DFT results

Ca₂Cu₄GaSi₃ in P4mm
functional: r²SCAN
volume: 16.4 Å³ per atom

EuAuIn₄ in Cmcm
functional: r²SCAN
volume: 24.9 Å³ per atom
experimental value: volume = 24.70 Å³/atom (296 K, diffraction)

FeTiNbO₆ in P4₂nm
functional: r2SCAN+U
volume: 10.9 Å³ per atom

V₄N₃ in I4/mmm
functional: r²SCAN
volume: 9.5 Å³ per atom

CrFeRu₂ in P4/mmm
functional: r²SCAN
volume: 13.0 Å³ per atom

Cs₄CeAc₃S₈ in R3̄m
functional: r2SCAN+rVV10
volume: 33.8 Å³ per atom

YAgSnS3 in Pnma
functional: r²SCAN
volume: 23.6 Å³ per atom

Cs₃Re₃S₄I₄ in Fm3̄m
functional: r2SCAN+rVV10
volume: 35.2 Å³ per atom
experimental value: volume = 35.50 Å³/atom (diffraction)

Sc₂ZnSn in P4/mmm
functional: r²SCAN
volume: 20.4 Å³ per atom

Cu₆ZnSn in P6̄m2
functional: r²SCAN
volume: 13.0 Å³ per atom

Ru₆Al₅P in Immm
functional: r²SCAN
volume: 13.0 Å³ per atom

NaGaThCl₆ in P4₂nm
functional: r2SCAN+rVV10
volume: 30.5 Å³ per atom

PaNpVO6 in P-31c
functional: r²SCAN
volume: 13.7 Å³ per atom

Ni₃Te₂ in C2/m
functional: r2SCAN+rVV10
volume: 18.0 Å³ per atom
experimental value: Ni3Te2 (P21/m): volume = 17.41 Å³/atom (diffraction)

Mg₃Ru₃Ge₂Si in P6̄2m
functional: r²SCAN
volume: 14.9 Å³ per atom

Sc2ZrN in Immm
functional: r²SCAN
volume: 18.4 Å³ per atom

Pt₈GaSi₂ in C2/m
functional: r²SCAN
volume: 16.2 Å³ per atom

BaLaCuTeS₂ in Cmcm
functional: r2SCAN+rVV10
volume: 29.2 Å³ per atom

D019 Fe₃Ga
functional: r²SCAN
volume: 12.2 Å³ per atom
experimental value: Fe3Ga (Pm-3m): volume = 12.67 Å³/atom (diffraction)

HgS in I4̄3m
functional: r2SCAN+rVV10
volume: 32.5 Å³ per atom
experimental value: HgS (F-43m): volume = 25.05 Å³/atom (diffraction)

HfPd₇P₂ in I4/mmm
functional: r²SCAN
volume: 15.5 Å³ per atom

Ca₂NdBiO₆ in R3
functional: r²SCAN
volume: 14.9 Å³ per atom

LaMg₂InGa in I4mm
functional: r²SCAN
volume: 24.7 Å³ per atom

MnCo₇ in Fm3̄m
functional: r²SCAN
volume: 11.2 Å³ per atom